PBEsol gives Y2AgO4 (No. 139) (at p = 4 GPa) a volume per atom of 13 Å^3/atom. PBE gives ordered Zr0.5Ti0.5Si (No. 11) ((001)-plane biaxial strain: +1.6%) a volume per atom of 17 Å^3/atom. r²SCAN predicts that GeSi2C2Sn (No. 156) (+1.6% [11-20] uniaxial strain) has a volume per atom of 16 Å^3/atom. PET-MAD-S 1.6 (machine-learned potential) gives ThGeS (I4/mmm) a volume per atom of 22 Å^3/atom. Experiment gives it a volume of 22.18 Å³/atom (diffraction). SevenNet-0 (machine-learned potential) gives BaSrFeBiO6 (No. 216) (at p = 8 GPa) (remark: not the ground state) a volume per atom of 14 Å^3/atom. LDA predicts that Cu3Au-type NaPb3 has a volume per atom of 27 Å^3/atom. In experiments on NaPb3 (Pm-3m), the volume is 28.93 Å³/atom (diffraction). PET-OMAD-S (machine-learned potential) gives AgSnAs (No. 131) a volume per atom of 25 Å^3/atom. PBE+D3(BJ) predicts that B4N3Sb (No. 25) has a volume per atom of 14 Å^3/atom.